Simulation summary

crystal & symmetry & case & theory & remark & result & measured \\
\hline
Sr$_{4}$CdS$_{5}$ & #139 & - & DFT (PBEsol) & - & calculated minimum direct band gap 1.818 eV & - \\
scheelite-type BaWO4 & I41/a & - & WC & - & enthalpy of formation -2.7 eV/atom & formation enthalpy = -402 kcal/mol, or -2.91 eV/atom (298 K) \\
NaCaLuF6 & P3 & - & TASK & - & calculated minimum direct band gap 10.50 eV & - \\
NiGe$_{2}$ & #225 & - & HSE06 hybrid DFT & - & V/N 15 Å^3/atom & - \\
YLu3S8 & P1 & - & r2SCAN meta-GGA & - & min. optical phonon freq. at Γ (imag. as negative) 66.74 1/cm; average ε$_{∞}$ 6.412; long-wavelength refractive index n$_{∞}$ averaged over polarisation directions 2.532 & - \\
Ti$_{2}$TaMo$_{3}$ & #65 & under uniaxial strain of -1% in the [100] direction & DFT (PBEsol) & - & min. optical phonon freq. at Γ (imag. as negative) 120.4 1/cm & - \\
Pb$_{4}$Bi & #164 & - & optB86b-vdW & - & density of states N(E) averaged over approximately E$_{F}$ ± 0.2 eV 0.595 states/eV per atom & - \\
HfSc$_{3}$Ta$_{4}$Ga$_{4}$ & #107 & under uniaxial strain of -4.5% in the [100] direction & HSE06 hybrid DFT & - & V/N 19 Å^3/atom & - \\
Ba$_{2}$HfS$_{2}$Se$_{2}$ & #139 & (001)-plane biaxial strain: -1.2% & DFT (PBEsol) & - & V/N 27 Å^3/atom & - \\
RbSc2Cl7 & Cmmm & +1.5% biaxial strain in the (001) plane & DFT (PBEsol) & - & energy relative to the unstrained structure 3.466 meV per atom; mean in-plane normal stress in the tension-positive convention 1.393 GPa & - \\
ScYN$_{2}$ & #164 & - & PET-OMAD-S (machine-learned potential) & without LO-TO splitting & highest-frequency Γ mode without LO–TO splitting 610 1/cm & - \\
PbZn$_{3}$Se$_{2}$Te$_{2}$ & #38 & - & DFT (PBEsol) & without LO-TO splitting & highest-frequency Γ mode without LO–TO splitting 217 1/cm & - \\
Rb$_{2}$TiF$_{4}$Cl$_{2}$ & #12 & - & SevenNet-0+D3(BJ) (machine-learned potential) & - & V/N 21 Å^3/atom & - \\
VTiSiGe$_{3}$ & #5 & - & PET-OMAD-S (machine-learned potential) & without LO-TO splitting & highest-frequency Γ mode without LO–TO splitting 348 1/cm & - \\
Ca$_{2}$CuO$_{3}$ & #71 & (100)-plane biaxial strain: -1% & MS0 & - & calculated E$_{gap}$ 0.0 eV & unstrained Ca2CuO3 (Immm): band gap = 1.7 eV (electron spectroscopy) \\
ordered Ta$_{2}$Ga$_{0.5}$Al$_{0.5}$C & #187 & - & r2SCAN+D3(BJ)-ATM+SOC & - & V/N 14 Å^3/atom & - \\
ordered In$_{1.5}$Ga$_{0.5}$NAs & #38 & - & HSE06 hybrid DFT & - & v$_{t}$ (polycrystal) 2.511 km s⁻¹; Debye temperature from elastic constants 308.1 K & - \\
Ru$_{4}$RhAl & #187 & - & PET-MAD-S 1.6 (machine-learned potential) & - & enthalpy of formation -0.1 eV/atom & - \\
ZrTaSeTe$_{3}$ & #156 & (0001)-plane biaxial strain: -0.5% & r2SCAN+D3(BJ) & - & strain perpendicular to the (0001) plane 0.256 % & - \\
BaSr$_{2}$CdTe$_{4}$ & #65 & - & PET-OMat-S (machine-learned potential) & - & enthalpy of formation -1.3 eV/atom & - \\
TaIrRhIn & #119 & - & r2SCAN meta-GGA & - & density of states N(E) averaged over approximately E$_{F}$ ± 0.2 eV 0.350 states/eV per atom; ⟨v$_{F}$⟩ 2.813 10⁵ m/s; orientationally averaged unscreened plasma frequency 2.213 eV; ħω_p,c 3.303 eV; orientation-averaged ρλ product 42.77 10⁻¹⁶ Ω m²; bulk resistivity × MFP, basal plane 83.34 10⁻¹⁶ Ω m² & - \\
VRh3 & Pm-3m & - & SCAN & - & density of states N(E) averaged over approximately E$_{F}$ ± 0.2 eV 0.517 states/eV per atom; ⟨v$_{F}$⟩ 5.257 10⁵ m/s & - \\
Ca$_{2}$V$_{2}$O$_{7}$ & #2 & under uniaxial strain of +3% in the [010] direction & DFT (PBEsol) & - & calculated minimum direct band gap 2.887 eV & unstrained Ca2V2O7 (P-1): band gap = 2.67 eV (powder, UV-visible absorption edge) \\
NbZnI$_{4}$ & #12 & - & BEEF-vdW & - & calculated E$_{gap}$ 0.0 eV & - \\